{"compound": "MgBa2TeO6", "space_group": "No. 225", "method": "r²SCAN", "ΔHf [eV atom⁻¹]": -2.52}
{"compound": "TaGeSi", "space_group": "No. 43", "system": "+0.5% uniaxial deformation along [100]", "method": "PET-OMat-S (machine-learned potential)", "mean atomic volume [Å³/atom]": 15.6}
{"compound": "barium bismuth tantalum oxide (Ba2BiTaO6)", "space_group": "No. 25", "system": "+3% uniaxial deformation along [001]", "method": "AM05", "E_strain [meV/atom]": 1.189, "uniaxial tensile stress (negative in compression) [GPa]": 0.916}
{"compound": "Ge2SnN4", "space_group": "No. 160", "method": "PBE", "mean atomic volume [Å³/atom]": 11.4}
{"compound": "ordered BaZr0.5Ti0.5O3", "space_group": "No. 99", "method": "r²SCAN", "energy difference ΔE with respect to the P4/mmm phase [meV/atom]": 0.00}
{"compound": "platinum hafnium silicide (Pt2HfSi)", "space_group": "No. 11", "method": "PBE", "ΔHf [eV atom⁻¹]": -0.87}
{"compound": "lead tin selenide (Pb4SnSe5)", "space_group": "No. 139", "method": "GFN1-xTB (tight binding)", "G_VRH [GPa]": 46.39, "VRH Young's modulus [GPa]": 120.2, "elastic stiffness constant C11 [GPa]": 162.9, "elastic stiffness constant C12 [GPa]": 130.4, "elastic stiffness constant C13 [GPa]": 1.48, "elastic stiffness constant C33 [GPa]": 287.8}
{"compound": "spinel MgNi2O4", "method": "PBEsol", "mean atomic volume [Å³/atom]": 9.9}
{"compound": "HfGeSiN4", "space_group": "No. 8", "system": "+2.4% equibiaxial strain in (001), other strain components zero", "method": "PBE", "computed min. direct gap [eV]": 1.267}
{"compound": "potassium magnesium antimonide (KMgSb)", "space_group": "No. 129", "system": "biaxial ε∥ = -1.5%, (110) plane", "method": "LDA", "remark": "doubtful", "hole effective mass (harmonic mean over directions) [m₀]": 0.505}
{"compound": "zinc-blende CdS", "space_group": "F-43m", "method": "WC", "remark": "doubtful: it includes the strain energy of another functional's geometry", "energy difference ΔE with respect to the wurtzite phase [meV/atom]": 1.88}
{"compound": "Ru-Co compound Ru7Co", "space_group": "No. 38", "method": "PET-OMat-S (machine-learned potential)", "lowest zone-center optical phonon frequency (negative if imaginary) [cm-1]": 129.7}
{"compound": "Ag-Au-In compound Ag5AuIn2", "space_group": "No. 21", "system": "+0.8% uniaxial deformation along [010]", "method": "PBE", "remark": "doubtful: the k-mesh, or the interpolation on it, may be too coarse", "density of states N(E) averaged over approximately EF ± 0.2 eV [states/eV per atom]": 0.293}
{"compound": "barium iron oxide (BaFeO3)", "space_group": "No. 194", "system": "+4.5% shear deformation between [1-100] and [11-20]", "method": "PBEsol", "mean NN distance [Å]": 2.054, "shortest Ba–X distance (X in the first shell) [Å]": 2.761, "longest Ba bond length in the first coordination shell [Å]": 3.016}
{"compound": "InB2P2As", "space_group": "No. 119", "method": "PBEsol", "bulk modulus B0 [GPa]": 113}
{"compound": "zinc-blende aluminum arsenide", "space_group": "No. 216", "system": "-4.5% equibiaxial strain in (001), other strain components zero", "experiment": "unstrained AlAs (zincblende, F-43m): static permittivity = 10.1 (298 K)", "method": "PBE", "static dielectric constant ε0": 10.8}
{"compound": "Si4Ge3C", "space_group": "No. 215", "system": "biaxial ε∥ = +1%, (111) plane", "method": "PBEsol", "remark": "doubtful", "density of states N(E) averaged over approximately EF ± 0.2 eV [states/eV per atom]": 0.064}
{"compound": "ScGaSi2O7", "space_group": "No. 5", "system": "with the lattice vectors of ScInSi2O7", "method": "PBEsol", "remark": "doubtful", "hole effective mass (harmonic mean over directions) [m₀]": 2.177}
{"compound": "ordered Ga0.5Al0.5As", "space_group": "No. 156", "method": "PBEsol", "remark": "doubtful: it includes the strain energy of another functional's geometry", "energy difference ΔE with respect to the Cm phase [meV/atom]": 0.03}
{"compound": "silver indium diselenide", "space_group": "No. 140", "experiment": "AgInSe2 (I-42d): volume = 27.27 Å³/atom (diffraction)", "method": "PET-OMAD-S (machine-learned potential)", "mean atomic volume [Å³/atom]": 22.5}
{"compound": "Li2TaNbO6", "space_group": "Amm2", "system": "+1.5% biaxial strain in the (100) plane", "method": "PBE", "hole effective mass (harmonic mean over directions) [m₀]": 3.572, "E_strain [meV/atom]": 1.765, "avg. in-plane stress (+ = tension) [GPa]": 1.526}
{"compound": "aluminum nitride", "space_group": "No. 194", "experiment": "AlN (graphite-like (g-AlN), P63/mmc): a = 3.08 Å (film, few-monolayer epitaxial layer on nitrided Si(111)); AlN (hexagonal, P63mc): density = 3.26 g/cm³ (theoretical)", "method": "rev-vdW-DF2", "density [g/cm^3]": 2.202, "mean NN distance [Å]": 1.804, "cell length a [Å]": 3.125, "cell length c [Å]": 7.313, "average of the 3 shortest interatomic distances from the Al site [Å]": 1.804}
{"compound": "ordered MoS0.25Se1.75", "space_group": "No. 6", "system": "-2% uniaxial deformation along [100]", "method": "rVV10", "hole effective mass (harmonic mean over directions) [m₀]": 1.023, "E_strain [meV/atom]": 4.163, "uniaxial tensile stress (negative in compression) [GPa]": -3.215}
{"compound": "LuZn3PAs2", "space_group": "No. 187", "system": "-0.5% uniaxial deformation along [0001]", "method": "LDA", "mean atomic volume [Å³/atom]": 23.5}